Computed values

With r2SCAN meta-GGA, we obtain for FeCoNi2B4 (Pm) (-1.5% uniaxial deformation along [100]) a longest distance from Co to its first shell of neighbours of 2.133 Å and a mean transverse strain of 0.497 %.

With r2SCAN meta-GGA, we obtain for MnCoNi14 (Amm2) a volume of 10.7 Å³ per atom.

Calculations on MgTiTe2 (P63/mmc) with r2SCAN meta-GGA yield a shear modulus (Hill average) of 37.80 GPa, a Young's modulus (Hill average) of 95.10 GPa, an elastic constant C11 of 104.8 GPa, an elastic constant C12 of 36.63 GPa, an elastic constant C13 of 45.86 GPa and an elastic constant C33 of 127.8 GPa.

With MS1, we obtain for TaWMo2S8 (Cm) ((100) plane strained biaxially by -1.2%) a density of states within about 0.4 eV of the Fermi level of 0.260 states/eV per atom.

With DD-RSH-CAM, we obtain for C4H12Cl2CoN20 (P4nc) a magnetic moment of 0.03 μB per atom.

Calculations on RuIrO4 (Cmmm) (+3% uniaxial deformation along [010]) with r2SCAN meta-GGA yield a longest distance from Ru to its first shell of neighbours of 1.989 Å and a mean transverse strain of -0.502 %.

Calculations on Ta2MoS4Se2 (P3m1) with r2SCAN+D3(BJ) yield a lattice constant a of 3.315 Å, a lattice constant c of 19.23 Å, a density of 6.749 g/cm³ and a mean distance to the nearest neighbour of 2.486 Å.

Calculations on RbSc2TlSe4 (P-6m2) with HSE06 hybrid DFT yield a volume of 26.9 Å³ per atom.

With GGA-PBEsol, we obtain for Mo4IrRhAl6 (P-3m1) a density of states within about 0.4 eV of the Fermi level of 0.516 states/eV per atom.

Calculations on MnFe5Pd2 (Pmmm) ((001) plane strained biaxially by -2%) with GGA-PBEsol yield a magnetic moment of 2.19 μB per atom.

With GGA-PBEsol, we obtain for Cs2NpCl6 (Fm-3m) a lattice constant a of 10.53 Å, a density of 4.071 g/cm³ and a mean distance to the nearest neighbour of 2.833 Å.

With DFT-LDA, we obtain for VRuCoGa (P4mm) a magnetic moment of 0.00 μB per atom. Measurements on VRuCoGa (alloy, Pm-3m) find a saturation moment per atom of 0.21 μB (5 K, VSM magnetisation isotherm up to 40 kOe).

Calculations on K2TiBr4I2 (C2/m) (at 6 gigapascals) with DD-r2SCANH yield an onset of strong absorption (10 per μm) of 2.385 eV, a reflectance at 589 nm of 22.96 %, a refractive index at 589 nm of 2.840, an extinction coefficient at 589 nm of 0.012, a refractive index at 193 nm of 1.913 and an extinction coefficient at 193 nm of 0.438.

With SCAN+rVV10, we obtain for LiMgPdSn-type CrFeCoGe (+1.6% (001) biaxial strain, out-of-plane dimension fixed) (remark: doubtful: the cells may be in different spin or electronic states, so their differences needn't come from the stated change) a density of states within about 0.2 eV of the Fermi level of 0.542 states/eV per atom, a mean Fermi velocity of 3.216 10⁵ m/s, a spin polarisation near the Fermi level of 27.24 % and a largest spin moment on one atom of 2.695 μB.

Calculations on LiCd2InSe4 (I-42m) ((001) plane strained biaxially by +3%) with HSE06 hybrid DFT yield a computed band gap of 1.97 eV.

With r2SCAN+D3(BJ), we obtain for C6H6IP (P21/m) (-1.6% uniaxial deformation along [010]) an electron effective mass of 1.25 electron masses.

With r2SCAN meta-GGA, we obtain for Sn3Se4 (Pbam) a density of states within about 0.4 eV of the Fermi level of 0.114 states/eV per atom.

With r2SCAN+rVV10, we obtain for NiPtPd4Au2 (I4/mmm) a magnetic moment of 0.33 μB per atom.

With r2SCAN meta-GGA, we obtain for Rb2SiH6 (Fm-3m) (same cell size and shape as Cs2SiH6) a Poisson's ratio (Hill average) of 0.160, a longitudinal speed of sound in a polycrystal of 2.937 km/s, a transverse speed of sound in a polycrystal of 1.868 km/s and an elastic Debye temperature of 236.9 K.

With HSE06 hybrid DFT, we obtain for boron nitride (BN) (F-43m) (under +1.2% shear between [110] and [001]) a computed band gap of 5.78 eV. As measured, unstrained BN (cubic (zincblende), F-43m) has a band gap of 6.0 eV (indirect).

Calculations on BaCaRu2O6 (Pmn21) (at 5 gigapascals) with MACE-MPA-0 (machine-learned potential) yield a volume of 12.3 Å³ per atom.

With GGA-PBEsol, we obtain for FeCo2NiPd (P1) a density of states within about 0.4 eV of the Fermi level of 1.062 states/eV per atom, a spin polarisation near the Fermi level of -56.47 %, a largest spin moment on one atom of 2.607 μB and an energy relative to the P-1 order with 80% unlike pairs of 7.017 meV/atom.

Calculations on C10H12P2O4 (P-1) (at 0.5 gigapascals) with r2SCAN+D3(BJ) yield a lattice constant a of 5.423 Å, a lattice constant b of 6.124 Å, a density of 1.528 g/cm³, a mean distance to the nearest neighbour of 1.214 Å, a shortest distance from P to its first shell of neighbours of 1.411 Å and a longest distance from P to its first shell of neighbours of 1.414 Å.

With vdW-DF3-opt2, we obtain for A15 Nb3Pt (Pm-3n) ((110) plane strained biaxially by -3%) a computed band gap of 0.00 eV. In the lab, unstrained Nb3Pt (A15, Pm-3n) shows a band gap of 0 eV (a metal, no gap).

Calculations on Ti2Ag3 (I4/mmm) (at 5 GPa) with rMS-RPBEl yield a magnetic moment of 0.42 μB per atom.

Calculations on Ru4NiRh3Co6 (Pm) with GGA-PBEsol yield a density of 10.97 g/cm³, a mean distance to the nearest neighbour of 2.513 Å, a lattice constant a of 4.494 Å, a lattice constant b of 2.606 Å, a lattice constant c of 14.63 Å and a β of the conventional cell of 95.98 °.

With GGA-PBEsol, we obtain for AuCu3-type UPb3 a density of 13.42 g/cm³, a mean distance to the nearest neighbour of 3.350 Å, a lattice constant a of 4.738 Å and a mean distance from the Pb site to its 12 nearest neighbours of 3.350 Å. Experimentally, it has a density of 12.93 g/cm³ (L12, X-ray density, X-ray powder diffraction) and a = 4.793 Å (AuCu3 type).

Calculations on HfMo7 (P4/mmm) with MS0 yield a density of states within about 0.2 eV of the Fermi level of 0.507 states/eV per atom.

Calculations on CBr2OS (P21/c) (same cell size and shape as CCl2OS) with rMS-RPBEl yield a computed smallest direct gap of 2.686 eV.

Calculations on C8H14O6Te2 (P-1) with HSE06+BSE yield a binding energy of the lowest direct exciton of 1.513 eV, an energy of the lowest bright exciton of 3.676 eV and a refractive index at 589 nm with excitons of 1.905.

With EAM (force field), we obtain for NiTi (P-3) (-1% uniaxial strain along [0001]) (remark: doubtful) a volume of 14.1 Å³ per atom. Measurements on unstrained NiTi (P-3) find a volume of 13.66 Å³/atom (diffraction).

Calculations on MgIn2Se2Te2 (C2) ((001) plane strained biaxially by -2.4%) with SevenNet-0 (machine-learned potential) yield a volume of 32.2 Å³ per atom.